Calculated properties

Hf2N3Nb2 [No. 139]
functional: DFT (PBEsol)
bulk modulus: 264 GPa

rock-salt cadmium oxide, +0.8% biaxial strain in the (001) plane
functional: HISS
average volume per atom: 12.9 Å3/atom
experiment: unstrained CdO (Fm-3m): volume 12.94 Å³/atom (diffraction)

ordered KBr0.5Cl0.5 [No. 187]
functional: HSE06 hybrid DFT
computed bandgap: 5.61 eV

Mg5Zr [No. 10]
functional: MACE-MPA-0 (machine-learned potential)
average volume per atom: 22.4 Å3/atom

zinc-blende aluminum phosphide
functional: r2SCAN-L
formation enthalpy: -0.74 eV/atom
experiment: formation enthalpy -164.4 kJ/mol (cubic, 298 K)

Ti2PtNiCu2Al2 [P-4m2]
functional: WC
remark: doubtful: the average over energy may be far from the value at the Fermi level itself, and can even change the other way
mean density of states in a window of roughly ±0.2 eV centred on EF: 0.475 states/eV per atom

F2Fe2OSe2Sr2 [No. 139], at 12 GPa
functional: DFT (PBEsol)
mean density of states in a window of roughly ±0.2 eV centred on EF: 0.482 states/eV per atom
spin polarization near the Fermi level: -10.73 %
maximum site-projected spin moment: 2.020 μB

GeHfO3 [No. 11]
functional: DFT (PBEsol)
softest optical mode frequency at q = 0 (negative if unstable): 73.26 1/cm
⟨ε∞⟩: 5.368
average κL at room temperature: 4.440 W/(m·K)
lattice thermal conductivity (κxx + κyy + κzz)/3 at room temperature with one isotope per element: 4.452 W/(m·K)
n_avg (long-wavelength limit, mean over directions): 2.317

Pb3SSe2 [No. 15]
functional: BEEF-vdW
formation enthalpy: -0.61 eV/atom

AuGaSe2 [No. 122], on the lattice of AgGaSe2
functional: TASK
remark: doubtful: the gap is so narrow that the bands may be crossed or inverted
computed direct gap Eg,dir: 0.052 eV

rutile-type zirconia, at 6 GPa
functional: DFT-LDA
computed bandgap: 3.58 eV
experiment: ZrO2 (phase not stated): band gap 5.8 eV (gate oxide)

AgGePSe [No. 160]
functional: HSE06 hybrid DFT
softest optical mode frequency at q = 0 (negative if unstable): 34.39 1/cm

Ir4Ni [No. 166], -3% biaxial strain in the (0001) plane
functional: r2SCAN meta-GGA
softest optical mode frequency at q = 0 (negative if unstable): 67.22 1/cm

PdO2 (palladium dioxide) [No. 186]
functional: r2SCAN+D3(BJ)
computed bandgap: 1.24 eV

BaCaMg [No. 107], +2% biaxial strain in the (110) plane
functional: HSE06 hybrid DFT
mean density of states in a window of roughly ±0.2 eV centred on EF: 1.014 states/eV per atom
mean Fermi speed: 3.144 10⁵ m/s
strain energy per atom: 3.631 meV atom⁻¹
direction-averaged in-plane stress σip (positive for tension): 0.648 GPa

Ba2Br6Sr [No. 189]
functional: PET-MAD-S 1.6 (machine-learned potential)
polycrystalline shear modulus in the Voigt-Reuss-Hill approximation: 14.23 GPa
polycrystalline Young's modulus (Hill): 37.13 GPa
stiffness matrix element C11: 51.67 GPa
stiffness matrix element C12: 26.12 GPa
stiffness matrix element C13: 22.37 GPa
stiffness matrix element C33: 42.32 GPa

AlCNb2 [No. 166]
functional: WC
average volume per atom: 14.7 Å3/atom

Al2SSe2 [No. 9], on the lattice of Ga2SSe2
functional: DFT (PBEsol)
computed direct gap Eg,dir: 2.506 eV

CoPd3Ni4 [P4/mmm]
functional: r2SCAN meta-GGA
softest optical mode frequency at q = 0 (negative if unstable): -81.60 1/cm

AsF6O2Pt [No. 65]
functional: r2SCAN+D3(BJ)
net magnetization: 0.10 μ_B/atom

BeMgS4Zn2 [No. 156]
functional: r2SCAN meta-GGA
mh* (harmonic average over directions): 0.618 m₀

Bi2GeSnTe5 [No. 160]
functional: optB86b-vdW
computed bandgap: 0.22 eV

AsLaORh [No. 129]
functional: DFT (PBEsol)
formation enthalpy: -2.01 eV/atom

BeCd4Te5 [No. 160]
functional: r2SCANh+SOC
computed direct gap Eg,dir: 1.618 eV

Na2AgAs [Cmcm], on the lattice of Na2AgSb
functional: DSH
computed direct gap Eg,dir: 1.472 eV

FrGaO2 [No. 122]
functional: r2SCAN meta-GGA
formation enthalpy: -1.92 eV/atom

CoGe2 (cobalt digermanide) [No. 64], +3% biaxial strain in the (100) plane, other dimensions held
functional: DFT-LDA
computed bandgap: 0.00 eV
experiment: unstrained CoGe2 (phase not stated): band gap 0 eV (metallic, no gap)

SbRh3 [Pm-3m], -1.2% biaxial strain in the (001) plane
functional: PBEsol+SOC
remark: without LO-TO splitting
highest Γ-point phonon frequency: 243 1/cm

K2Cd2SPo2 [C2/m]
functional: HSE06 hybrid DFT
maximum phonon frequency at Γ (simulation cell): 309.4 1/cm

Rb2CaMgSb2 [P-4m2]
functional: DFT (PBEsol)
remark: doubtful
mh* (harmonic average over directions): 0.815 m₀

CN2NbTa2 [No. 44]
functional: SevenNet-0 (machine-learned potential)
remark: without LO-TO splitting
highest Γ-point phonon frequency: 630 1/cm

FePt (iron platinum) [No. 129]
functional: HSE06 hybrid DFT
remark: doubtful: it relaxed to a cell whose proportions differ from the given one's by over 8%
computed bandgap: 0.00 eV
experiment: FePt (P4/mmm): band gap 0 eV (metallic, no gap)